Simulation summary

DFT (r2SCAN) predicts that GeSi13 [Cm] has a lattice constant a of 16.80 Å, a lattice constant b of 3.858 Å, a lattice constant c of 9.444 Å and a β of the conventional cell of 112.0 °.
DFT-PBEsol predicts that the (0 1 0) surface plane of Au₃Ag₄ [Immm] (8.2 Å thick film) has a work function of 4.67 eV.
DFT-PBEsol gives AgAuSn2 [Pnnm] a density of states within about 0.4 eV of the Fermi level of 0.344 states/eV per atom and an energy of mixing from AuSn and AgSn in the P63/mmc structure of -10.50 meV/atom.
mBJ predicts that an Y substitutional on Sr in BaSr₂AlO₄F [I4/mcm] (substituted fraction x = 1/8) has a net spin moment of the cell of 1 μB and a largest spin moment on one atom of 0.652 μB.
DFT-PBEsol predicts that KAgLa₂Cd₂F₁₂ [P6̄] has an energy of formation of -2.97 eV per atom.
r2SCAN+rVV10 predicts that the (1 0 0) surface plane of Ti₄CoCu₃ [I4mm] (8.6 Å thick film) has a calculated band gap of 0.00 eV.
DFT (LDA) predicts that the (0001) surface plane of ScAl₂Si₂ [P3̄m1] (12.3 Å thick film) (remark: doubtful) has a density of states within about 0.2 eV of the Fermi level of 0.461 states/eV per atom.
DFT (r2SCAN) gives Cs₄Cu₃AgO₄ [Fmm2] (remark: doubtful) a hole mass (harmonic mean over directions) of 3.754 m_e.
mBEEF predicts that a (100) film of Y8Ag2Ga (about 8 Å thick (on the ordered crystal's own axes), with Li for the outermost Ag) has a density of states within about 0.2 eV of the Fermi level of 1.187 states/eV per atom.
HISS+SOC predicts that the (1 0 0) surface plane of K₂MgGeS₄ [C2] (3.5 Å thick film) has an ionization potential of 6.54 eV.
DFT (LDA) predicts that the (112̄0) surface plane of CsRbPtC₂ [P3m1] (5.5 Å thick film) has an ionization potential of 1.57 eV.
mBEEF predicts that a neutral Sc vacancy (site 1 of 2) in Sc2S3 [C2/c] (30-atom cell) has a net spin moment of the cell of 2.936 μB and a largest spin moment on one atom of 0.335 μB.
hybrid DFT (HSE06) predicts that the (0001) surface plane of hexagonal ZrPt₃ (11.5 Å thick film) has a density of states within about 0.2 eV of the Fermi level of 0.287 states/eV per atom.
hybrid DFT (HSE06) predicts that a (100) surface slab of PdAu (t_film ≈ 9 Å, surface ∥ parent {0001}_hex) has a density of states within about 0.2 eV of the Fermi level of 0.435 states/eV per atom.
DFT (r2SCAN) predicts that a Pb substitutional on Sn (site 2 of 2) in CaPd₁₂Sn₃ [P4/mmm] (substituted fraction x = 1/6) has a lattice constant a of 4.040 Å, a lattice constant c of 16.09 Å, a mean distance from the doped site to its 12 nearest neighbours of 2.858 Å and a change in volume per atom of 0.662 %.
r2SCAN+D3(BJ) predicts that In substituting for Nb in Sr2AlNbO6 [Fm-3m] (1 in 4) (remark: doubtful) has a net spin moment of the cell of 1.984 μB.
SevenNet-l3i5 (machine-learned potential) predicts that a neutral Sc vacancy (site 2 of 2) in YSc4In3N8 [P2/m] (32-atom cell, from the pure elements) has a defect formation energy of 6.89 eV.
DFT (r2SCAN) gives Hf substituting for Ta (site 1 of 2) in Ta4Cr3C7 [R3] (1 in 8) a density of states within about 0.4 eV of the Fermi level of 0.274 states/eV per atom, a spin polarisation near the Fermi level of 24.67 %, a net spin moment of the cell of 14.91 μB and a largest spin moment on one atom of 2.385 μB.
MACE-MPA-0 (machine-learned potential) gives Ti₂V₂Cr [Fmmm] a volume of 14.2 Å³ per atom.
hybrid DFT (HSE06) gives CuAuO₂ [P6₃/mmc] a density of states within about 0.2 eV of the Fermi level of 0.196 states/eV per atom, a spin polarisation near the Fermi level of 16.57 % and a largest spin moment on one atom of 0.991 μB.
MACE-MPA-0 (machine-learned potential) gives the (0 0 1) surface plane of FePt₂ [I4/mmm] (11.3 Å thick film) a surface energy of 1.51 J/m².
hybrid DFT (HSE06) gives the (1 0 0) surface plane of BaMgY₂O₅ [Immm] (7.5 Å thick film) an ionization potential of 4.89 eV.
DFT (r2SCAN) gives BaCuBi [P-6m2] a lattice constant a of 4.681 Å and a lattice constant c of 4.891 Å.
DFT (r2SCAN) predicts that YbMn₂Ge₂ [I4/mmm] (remark: 4f moments left out) has a density of states within about 0.2 eV of the Fermi level of 0.448 states/eV per atom, a spin polarisation near the Fermi level of -35.52 % and a largest spin moment on one atom of 2.649 μB. When it is measured, the ordered moment is 3.03 μB (powder, for Mn, 10 K, neutron diffraction).
DFT (r2SCAN) gives a neutral missing Y atom in MgY₂ScC [P4/mmm] (30-atom host supercell) a density of states within about 0.4 eV of the Fermi level of 0.861 states/eV per atom.
DFT-PBEsol gives Pt2In3 [P-3m1] a density of states within about 0.4 eV of the Fermi level of 0.252 states/eV per atom.
HSE06+D3(BJ) predicts that an In substitutional on Si (site 1 of 2) in orthorhombic SiAs₂ (substituted fraction x = 1/16) has a calculated widest gap near the Fermi level of 0.894 eV and a calculated gap between filled and empty levels of 0.000 eV.
DFT-PBEsol predicts that ordered Sc₀.₅In₀.₅N [Pmma] (remark: without LO-TO splitting) has a top optical phonon of 594 cm⁻¹.
DFT (LDA) predicts that GeS₂ [Pc] (remark: doubtful: it includes the strain energy of another functional's geometry) has an energy of formation of -0.39 eV per atom. Experimentally, GeS2 (phase not stated) has a formation enthalpy of -125.4 kJ/mol (298 K).
DFT (LDA) gives a neutral P vacancy in BaGeP2 [I-42d] (32-atom cell, from the pure elements) (remark: doubtful: it includes the strain energy of another functional's geometry) a defect formation energy of 1.33 eV.
DFT (r2SCAN) gives the (1 1 0) surface plane of Nb₄Ru₅Zn [P4/mmm] (6.7 Å thick film) a mean distance to the nearest neighbour of 2.603 Å, a distance between the film's outermost nuclei of 4.924 Å and a shortest distance between two atoms of 2.524 Å.
HISS+SOC gives a free-standing 2D crystal of Ge₃S₂I₂ [C2/m] (2 layers thick) an ionization potential of 5.73 eV.